DFT results

- Ag3PSe4 in Pmn2_1, no. 31, under biaxial strain of -3% in the (001) plane: GGA-PBEsol average electron effective mass 0.15 m_e
- HfSeTaTe3 in Pm, no. 6: DFT-LDA near-Fermi-level density of states (DOS, window half-width ≈ 0.2 eV) 0.489 states/eV per atom
- LaScO3 in R-3c, on the lattice of LaAlO3: r²SCAN average electron effective mass 0.89 m_e
- L10 NiPt in P4/mmm, no. 123, +1.5% [001]/[100] shear strain: v2-sregTM magnetic moment per atom 0.56 μB per atom [observed: unstrained Ni0.5Pt0.5 (alloy, Fm-3m): saturation moment per atom = 0.22 μB (average moment per atom)]
- GeMg4O5 in I4/mmm, no. 139: HLE17 refractive index at 589 nm 2.103, extinction coefficient κ (λ = 589 nm) 0.258, refractive index at 193 nm 2.172, extinction coefficient κ (λ = 193 nm) 0.696
- S2Se2Te2Zr3 in P-3m1, no. 164, +2% (0001) biaxial strain, out-of-plane dimension fixed: r²SCAN+D3(BJ) (remark: doubtful: the gap is so narrow that the bands may be crossed or inverted) computed smallest valence-to-conduction band gap at the same k-point 0.530 eV
- Al8MoNiTa2 in P3m1, no. 156: EAM (force field) atomic volume 16.4 A^3/atom
- CSe2 in P4_2/mnm, no. 136, at 2 GPa: rVV10 wavenumber of the lowest-lying optical phonon at the Brillouin zone centre (negative if imaginary) 47.80 cm-1
- CaCsIO6Sr in R3, no. 146: GGA-PBEsol (remark: doubtful) harmonic mean of the directional hole effective masses 3.451 m_e
- Ag4Au3Mg2 in C2/m, no. 12: r²SCAN minimum first-shell coordination distance d_min of Au 2.821 Å, longest Au–neighbour distance in the first coordination sphere 2.986 Å
- PtSiZn2 in P6_3/mmc, no. 194: PET-OMat-S (machine-learned potential) compression modulus 128 GPa
- InMn2Ta in P4/mmm, no. 123, magnetic ordering: ferromagnetic: WC magnetic moment per atom 0.58 μB per atom
- ordered Ga0.875Al0.125Se in P3m1, no. 156: rVV10 computed band-gap energy 0.47 eV
- K2UF6 in P-62m: r²SCAN highest spin moment of any atom 1.699 μB
- chalcopyrite BCuS2, under biaxial strain of +1.6% in the (100) plane: vdW-DF-cx computed smallest valence-to-conduction band gap at the same k-point 1.832 eV [observed: unstrained BCuS2 (I-42d): band gap = 3.61 eV (powder, UV-Vis diffuse reflectance)]
- Ag2BiGaGeO6 in C2, no. 5: mBEEF harmonic mean of the directional hole effective masses 1.839 m_e, optical transition energy (median) 6.435 eV
- Co3NiPd2Pt2 in P-4m2, no. 115: GGA-PBEsol E_form -0.01 eV/atom
- NiCo6Ge in P-6m2, +0.75% biaxial strain in the (0001) plane: SevenNet-l3i5 (machine-learned potential) atomic volume 11.3 A^3/atom
- NiTi3 in Pm-3n, no. 223: OFR2 near-Fermi-level density of states (DOS, window half-width ≈ 0.2 eV) 1.317 states/eV per atom
- Fe5AlSi4 in P4/mmm: r²SCAN atomic volume 10.4 A^3/atom
- beta1-Ni3Si, under biaxial strain of -2% in the (110) plane: MACE-MPA-0 (machine-learned potential) atomic volume 10.5 A^3/atom
- AgAu2CaIn3Y2 in Imm2, no. 44: DFT-LDA (remark: doubtful: it includes the strain energy of another functional's geometry) E_form -0.70 eV/atom
- ordered Ta1.5Nb0.5O5 in Cm, no. 8, under biaxial strain of +0.8% in the (001) plane: vdW-DF-cx (remark: doubtful) average electron effective mass 0.42 m_e
- Co5Au in Cmmm: EAM (force field) atomic volume 12.1 A^3/atom